formula, space group, functional, cell volume per atom [Å³/atom], observed
ScTaN2, P63/mmc, r²SCAN, 10.7, -
Ag4Pd4Au2Po4Te7, C2/m, r²SCAN+rVV10, 24.3, -
YB, P6/mmm, r²SCAN+rVV10, 17.2, -
YSbO4, C2/c, r²SCAN, 12.4, -
NaCaMgSbSe, P3m1, r²SCAN, 27.0, -
TiCu3Si2, P4/nmm, r²SCAN, 12.8, -
Ir3B, R-3c, r²SCAN, 12.9, -
Sc4SiN3, P63/mmc, r²SCAN, 13.2, -
Cr4Ti5GeO18, P-1, HSEsol, 9.8, -
YInSiO4, Pnma, r²SCAN, 14.7, -
Au2SbAsTe2, P21/c, r²SCAN+rVV10, 26.1, -
ZrNb13N, P4/mmm, r²SCAN, 17.3, -
AgBiTi2O6, Pmc21, optB86b-vdW, 11.7, -
ZnGeAs2, Pna21, HSE, 22.8, ZnGeAs2 (I-42d): volume 22.40 Å³/atom (diffraction)
Hf2ZrO6, Imma, r²SCAN, 14.1, -
Bi3Ir8Sb5Se6S2, P1, r²SCAN, 20.2, -